Ag2FeO4 (Fd-3m, #227)
functional: r²SCAN+rVV10
volume: 12.3 Å^3/atom

MnZnGe (P-62m, #189)
functional: r2SCAN
formation enthalpy: 0.01 eV/atom

SrSiN2 (I-42d, #122)
functional: derived from the RPA on formation and cohesion (on PBEsol's orbitals)
RPA-calculated energy of formation per atom of nitrogen: -2.43 eV

FeCoRuGe (F-43m, #216)
functional: r2SCAN
formation enthalpy: -0.20 eV/atom

CsPTeO6 (P312, #149)
functional: HSE06
calculated direct gap E_g^dir: 5.32 eV

KIrSe2 (R-3m, #166)
functional: PBE
total magnetic moment per atom: 0.00 Bohr magnetons per atom

Pt2Te3 (R-3m, #166), spin polarisation off
functional: optB86b-vdW
volume: 24.8 Å^3/atom
measured: Pt2Te3 (R-3m): volume = 23.54 Å³/atom (diffraction)

Sr2Lu2Hg3O8 (R-3m)
functional: r2SCAN
formation enthalpy: -2.31 eV/atom

ScFe6Ge4 (R-3m, #166)
functional: r2SCAN
formation enthalpy: -0.23 eV/atom

Li2TlCuO3 (P3m1, #156)
functional: r2SCAN
formation enthalpy: -1.19 eV/atom

Ag5Ba2LaS6 (C2/m, #12)
functional: PBE
formation enthalpy: -1.08 eV/atom

CuMnF4 (C2/m)
functional: r²SCAN+U
volume: 11.5 Å^3/atom

TbCd2 (P6/mmm, #191)
functional: r2SCAN
remark: 4f moments left out
max. atomic moment: 0.08 μB
magnetic polarization J: 0.02 T
absolute value of the spin polarization at E_F: 14 %
E(lowest non-FM order) − E(FM): 1 meV per magnetic atom

Bi2AlSe2BrCl4 (P-1, #2)
functional: r²SCAN+rVV10
formation enthalpy: -1.18 eV/atom

Mg4Co5Si3 (Amm2)
functional: r2SCAN
total magnetic moment per atom: 0.23 Bohr magnetons per atom

RbFeBr2F (I4/mmm)
functional: r2SCAN
formation enthalpy: -1.69 eV/atom

Zn2FeInO5 (P6_3/mmc, #194)
functional: r²SCAN+U
ρ: 5.92 g cm⁻³
energy relative to the most stable decomposition products: 10 meV per atom

Ni2CrO5 (I4_1/amd, #141)
functional: r²SCAN+U
total magnetic moment per atom: 0.00 Bohr magnetons per atom

Li6VCl8 (Fm-3m, #225)
functional: r²SCAN+U
calculated direct gap E_g^dir: 3.44 eV

LaFeCoSi2 (I-4m2)
functional: r2SCAN
formation enthalpy: -0.55 eV/atom

Ca3Al2Si3O12 (Ia-3d, #230)
functional: an optimally tuned hybrid
calculated band-gap energy: 8.75 eV

YNi2Ga2 (I4/mmm, #139)
functional: r2SCAN
G-modulus: 41 GPa
elastic modulus (E): 109 GPa

vacancy-ordered double perovskite Cs2SnBr6 (Fm-3m)
functional: r²SCAN+rVV10
total magnetic moment per atom: 0.00 Bohr magnetons per atom

LaPaAl2 (Amm2, #38)
functional: r2SCAN
volume: 26.7 Å^3/atom

EuNi2Si2 (I4/mmm)
functional: r2SCAN
max. atomic moment: 6.65 μB
magnetic polarization J: 0.00 T
absolute value of the spin polarization at E_F: 0.0 %
E(lowest non-FM order) − E(FM): -25 meV per magnetic atom

FeWCl6 (C2/c)
functional: r²SCAN+U+rVV10
remark: the magnetic order is undecided
max. atomic moment: 3.58 μB
magnetic polarization J: 0.12 T
E(lowest non-FM order) − E(FM): -9 meV per magnetic atom

TlFeO3 (P6_3/mmc, #194)
functional: r²SCAN+rVV10
volume: 12.4 Å^3/atom
measured: TlFeO3 (Pnma): volume = 11.28 Å³/atom (diffraction)

Ba4CrF10 (I4, #79)
functional: r²SCAN+U
remark: the magnetic order is undecided
max. atomic moment: 3.00 μB
magnetic polarization J: 0.15 T
E(lowest non-FM order) − E(FM): 0.0 meV per magnetic atom

Li2CoF4 (P1, #1)
functional: r2SCAN
remark: the magnetic order is undecided
total magnetic moment per atom: 0.21 Bohr magnetons per atom

double perovskite Sr2InNbO6 (P2_1/c, #14)
functional: PET-MAD corrected by r²SCAN, by classical dynamics at 300 K
α_L(300 K) from MD with a DFT-corrected MLIP: 10.7 ×10⁻⁶ K⁻¹

ThAu2Si2 (I4/mmm, #139), spin polarisation off
functional: PBE
formation enthalpy: -0.56 eV/atom

CoGeF8 (Imm2, #44)
functional: r2SCAN
ρ: 4.10 g cm⁻³
E_coh per atom: 3.70 eV/atom